Calculated properties

r2SCAN run on Zr-Pd-Zn compound ZrPd2Zn [#51] finished: volume = 16.1 Å³ per atom
r2SCAN run on barium iridium boride BaIr4B4 [#86] finished: volume = 13.4 Å³ per atom
r2SCAN run on La-Y-Pt-In compound LaYPt2In [#136] finished: volume = 23.4 Å³ per atom
r²SCAN+rVV10 run on Cs2NiGeCl6 [#225] finished: volume = 25.9 Å³ per atom
rev-vdW-DF2 run on potassium thallium oxide KTlO [#12] finished: volume = 23.4 Å³ per atom [lab value: volume = 23.41 Å³/atom (diffraction)]
r2SCAN run on cesium zinc thallium antimonide CsZn4TlSb4 [#79] finished: volume = 27.4 Å³ per atom
r2SCAN run on titanium vanadium oxide Ti2V2O9 [#87] finished: volume = 20.2 Å³ per atom
r²SCAN+U run on FeVO4·H2O [#2] finished: volume = 10.6 Å³ per atom [lab value: volume = 10.54 Å³/atom (diffraction)]
PBEsol run on TiRu2Zn [Fm-3m] finished: volume = 13.6 Å³ per atom
r2SCAN run on Na2YO(PO4) [#129] finished: volume = 12.9 Å³ per atom
r2SCAN run on sodium iridium tin carbide Na2Ir2SnC [#71] finished: volume = 21.2 Å³ per atom
r²SCAN+U run on strontium titanium rhenium oxide Sr2TiReO6 [#83] finished: volume = 12.2 Å³ per atom
PBE run on tantalum nickel boride Ta6Ni5B4 [#44] finished: volume = 12.1 Å³ per atom
r2SCAN run on LuFeO3 [R3c] finished: volume = 11.5 Å³ per atom [lab value: LuFeO3 (Pnma): volume = 10.94 Å³/atom (diffraction)]
r²SCAN+U run on Ca5Mn4O10 [C2] finished: volume = 12.8 Å³ per atom
r2SCAN run on yttrium zirconium boride YZr2B3 [#63] finished: volume = 14.9 Å³ per atom
r²SCAN+D4 run on phosphoryl fluoride (POF3) [#62] finished: volume = 15.6 Å³ per atom
r2SCAN run on lanthanum aluminum germanide La2AlGe2 [#38] finished: volume = 25.0 Å³ per atom
r2SCAN run on Be2BO2(BO3) [Ima2] finished: volume = 8.5 Å³ per atom
r2SCAN run on LiCoGa2 [Fm-3m] finished: volume = 12.2 Å³ per atom
r2SCAN run on W-Os-Rh compound WOs2Rh2 [#63] finished: volume = 14.2 Å³ per atom
r2SCAN run on HfSiP2N6 [#15] finished: volume = 9.4 Å³ per atom
r2SCAN run on Ag3Al [Pm-3m] finished: volume = 16.6 Å³ per atom
r²SCAN+rVV10 run on CuGa [Pm-3m] finished: volume = 13.3 Å³ per atom